We ran r²SCAN+rVV10 on LaTe₂ [Immm] and found that its average volume per atom is 35.3 A^3/atom. Measurements on LaTe2 (P4/nmm) find a volume of 31.74 Å³/atom (diffraction).

When LiO₁₂P₃SnTi [R3c] is calculated with r2SCAN, the average volume per atom is 12.6 A^3/atom.

When Al₆MoTi [P4/mmm] is calculated with r2SCAN, the average volume per atom is 15.1 A^3/atom.

When AlAu₄Sc₂Zn [R-3m] is calculated with r2SCAN, the average volume per atom is 17.5 A^3/atom.

We ran r2SCAN on O₆Rb₃Sm₂Y [C2/m] and found that its average volume per atom is 17.8 A^3/atom.

When ScHf3Al8 [R3m] is calculated with r2SCAN, the average volume per atom is 17.3 A^3/atom.

When Na₂NiO₆Se₂ [P-3] is calculated with r²SCAN+U, the average volume per atom is 13.4 A^3/atom.

When Cu₂Mo₃O₁₂Yb [P2₁/m] is calculated with r²SCAN+U, the average volume per atom is 13.5 A^3/atom. In experiments on it, the volume is 13.51 Å³/atom (diffraction).

We ran r²SCAN+rVV10 on Cl₃Cs₃I₄Sn₂ [Imm2] and found that its average volume per atom is 43.0 A^3/atom.

When In₄Pd₄Y₃ [Immm] is calculated with r2SCAN, the average volume per atom is 21.7 A^3/atom.

We ran r2SCAN on Al₂Fe₇La₃ [R-3m] and found that its average volume per atom is 17.6 A^3/atom.

We ran r2SCAN on VFeRh2 [I4/mmm] and found that its average volume per atom is 13.3 A^3/atom.

We ran r2SCAN on Nb4Mo3Mn [P4/mmm] and found that its average volume per atom is 16.4 A^3/atom.

When Tl2HfSb2O6 [C2/m] is calculated with r²SCAN+rVV10, the average volume per atom is 17.4 A^3/atom.

When calcite-type BLuO₃ is calculated with r2SCAN, the average volume per atom is 11.3 A^3/atom. In experiments on it, the volume is 11.31 Å³/atom (diffraction).

When La4TeS3 [P63/mmc] is calculated with r²SCAN+rVV10, the average volume per atom is 27.3 A^3/atom.

When C4H9CuNO3 [P21/c] is calculated with r²SCAN+rVV10, the average volume per atom is 8.1 A^3/atom.

We ran r2SCAN on Cs₂O₄Rb₂Ru [C2/m] and found that its average volume per atom is 22.7 A^3/atom.

We ran r2SCAN on Zr4MnNiAs2 [Pm] and found that its average volume per atom is 18.2 A^3/atom.

When Al₂CaCu₄Hf [P-6m2] is calculated with r2SCAN, the average volume per atom is 16.5 A^3/atom.

We ran r²SCAN+rVV10 on La₃S₆Sn [Cmc2₁] and found that its average volume per atom is 26.5 A^3/atom.

When HgNaO₄Re [Cmcm] is calculated with r²SCAN+rVV10, the average volume per atom is 19.2 A^3/atom.

When C₈H₁₄O₁₂Sr₂ [P2₁/c] is calculated with r²SCAN+rVV10, the average volume per atom is 9.3 A^3/atom.

We ran r²SCAN+U on CaLaMo₂O₈ [I-4] and found that its average volume per atom is 13.6 A^3/atom.